DFT results

Task: estimate the r²SCAN result for CaAl2P2 (space group R-3m) (on the lattice of CaAl2As2).
Answer: mean distance to the nearest neighbour 2.602 Å and mean distance from the P site to its 3 nearest neighbours 2.500 Å

Q: What does HSE06 give for HfGa2F8 (space group C2/m) (remark: doubtful)?
A: The mean electron effective mass is 1.00 electron masses.

Experimentally, unstrained MnS2 (Pa-3) has an ordered moment of 5 μB (for Mn, 4.2 K).
Task: estimate the HSE06 result for hexagonal MnS2 (space group P6_3mc, hexagonal) ((0001) biaxial strain, ε = -2.4%).
Answer: largest spin moment on one atom 3.299 μB

Task: estimate the rVV10 result for C5H3I2N (space group Fmm2) (at 1 GPa).
Answer: mean electron effective mass 0.80 electron masses

Q: What does rVV10 give for triclinic C14H26PdO6 (space group P-1, triclinic)?
A: The shear modulus (Hill average) is 4.01 GPa, the Young's modulus (Hill average) is 10.84 GPa and the Poisson's ratio (Hill average) is 0.351.

As measured, unstrained InTe (Fm-3m) has a volume of 29.22 Å³/atom (diffraction).
Q: What does r²SCAN give for tetragonal InTe (space group I4/mcm) (-0.8% biaxial strain in the (100) plane)?
A: The volume is 33.0 Å³ per atom.

Q: What does r2SCAN+D3(BJ) give for monoclinic C6H18Si2Po (space group C2/c, monoclinic)?
A: The formation energy is -0.23 eV per atom.

Q: What does HSE06 give for rhombohedral ordered Hg0.5Zn0.5S0.25Te0.75 (space group R3m, rhombohedral) (remark: doubtful: it includes the strain energy of another functional's geometry)?
A: The formation energy is -0.40 eV per atom.

Task: estimate the LDA result for C8H7SbTe2 (space group P21).
Answer: theoretical band gap 0.59 eV

Task: estimate the PBEsol result for orthorhombic InWN3 (space group Pmc2_1, orthorhombic).
Answer: lattice constant a 3.570 Å, lattice constant b 6.077 Å, lattice constant c 5.680 Å, density 9.182 g/cm³, mean distance to the nearest neighbour 1.943 Å and shortest distance from N to its first shell of neighbours 1.842 Å

Q: What does HLE17 give for TiNbV2N4 (space group P4/mmm) (on the lattice of ZrNbV2N4)?
A: The density of states within about 0.2 eV of the Fermi level is 0.753 states/eV per atom, the spin polarisation near the Fermi level is 63.41 % and the largest spin moment on one atom is 2.286 μB.

In the lab, AgInSe2 (I-42d) shows a formation enthalpy of -241.8 kJ/mol.
Q: What does LAK give for AgInSe2 (space group P42/m)?
A: The formation energy is -0.50 eV per atom.

Task: estimate the r²SCAN result for orthorhombic In6N3P2As (space group Pmm2, orthorhombic).
Answer: density of states within about 0.4 eV of the Fermi level 0.168 states/eV per atom

Task: estimate the PBE0 result for orthorhombic Ag2BiScSe4 (space group Amm2, orthorhombic).
Answer: onset of strong absorption (10 per μm) 2.887 eV, reflectance at 589 nm 28.77 %, refractive index at 589 nm 3.314, extinction coefficient at 589 nm 0.009, refractive index at 193 nm 1.565 and extinction coefficient at 193 nm 2.079

Q: What does LDA give for tetragonal CrIr2Ni9 (space group P4/mmm, tetragonal) (constrained to the CrFe2Ni9 lattice)?
A: The density of states within about 0.4 eV of the Fermi level is 1.598 states/eV per atom, the spin polarisation near the Fermi level is 11.99 % and the largest spin moment on one atom is 1.767 μB.

Q: What does PBEsol give for tetragonal LaLu2Co2B2O3 (space group I4/mmm, tetragonal)?
A: The formation energy is -1.85 eV per atom.

Q: What does HSE06 give for orthorhombic ordered In0.25Al0.75As (space group Fmm2, orthorhombic)?
A: The energy relative to the Pmm2 order is -3.909 meV/atom.

Q: What does HSE06 give for monoclinic YC2 (space group C2/c, monoclinic)?
A: The density of states within about 0.2 eV of the Fermi level is 0.212 states/eV per atom.

Task: estimate the GFN1-xTB (tight binding) result for monoclinic B6P5As (space group Cm, monoclinic).
Answer: theoretical smallest direct gap 2.206 eV

Q: What does PET-OMat-S+D3(BJ) (machine-learned potential) give for C2H2N2O (space group Pnma) (remark: doubtful: it relaxed to a cell whose proportions differ from the given one's by over 8%)?
A: The volume is 11.3 Å³ per atom.

Task: estimate the PBEsol result for tetragonal RbBe4As3 (space group P4/mmm, tetragonal).
Answer: formation energy -0.25 eV per atom

Task: estimate the r²SCAN result for orthorhombic Li3Ag2Cu (space group Amm2, orthorhombic) ((001) biaxial strain, ε = -3%).
Answer: density of states within about 0.2 eV of the Fermi level 0.302 states/eV per atom and mean in-plane stress, positive in tension -2.606 GPa

Q: What does GAM give for tetragonal Zr5TaGe4 (space group P4/m, tetragonal) ((001) biaxial strain, ε = -2%) (remark: doubtful: the k-mesh, or the interpolation on it, may be too coarse)?
A: The density of states within about 0.2 eV of the Fermi level is 0.624 states/eV per atom.

Q: What does r²SCAN give for rhombohedral Ag3TaS3Te (space group R3m, rhombohedral)?
A: The volume is 28.9 Å³ per atom.

In experiments on CuBr (F-43m), the volume is 23.03 Å³/atom (diffraction).
Q: What does r2SCAN+rVV10 give for γ-CuBr (space group F-43m, cubic)?
A: The volume is 22.3 Å³ per atom.

Q: What does HSE06 give for cubic YCdAl4 (space group F-43m, cubic)?
A: The density of states within about 0.2 eV of the Fermi level is 0.642 states/eV per atom.

Task: estimate the optPBE-vdW result for monoclinic ZrCo3Ge4 (space group Pm, monoclinic) (remark: doubtful: it includes the strain energy of another functional's geometry).
Answer: formation energy -0.21 eV per atom

As measured, PbTe (Fm-3m) has a volume of 33.61 Å³/atom (298 K, diffraction).
Q: What does r2SCAN+rVV10 give for PbTe (space group I4/mmm)?
A: The volume is 36.3 Å³ per atom.

Task: estimate the PBEsol result for ZnCuMo2O8 (space group P-1).
Answer: net magnetic moment 0.08 μB per atom

Q: What does PET-MAD-S 1.6 (machine-learned potential) give for monoclinic KInS2 (space group C2, monoclinic) (remark: without LO-TO splitting)?
A: The highest zone-center phonon frequency is 352 cm⁻¹.

Q: What does PET-OMat-S (machine-learned potential) give for rhombohedral Pb4SnS2Se3 (space group R-3m, rhombohedral)?
A: The volume is 28.4 Å³ per atom.

Q: What does PBEsol give for cubic AlF3 (space group Pm-3m, cubic) (remark: without LO-TO splitting)?
A: The highest zone-center phonon frequency is 661 cm⁻¹.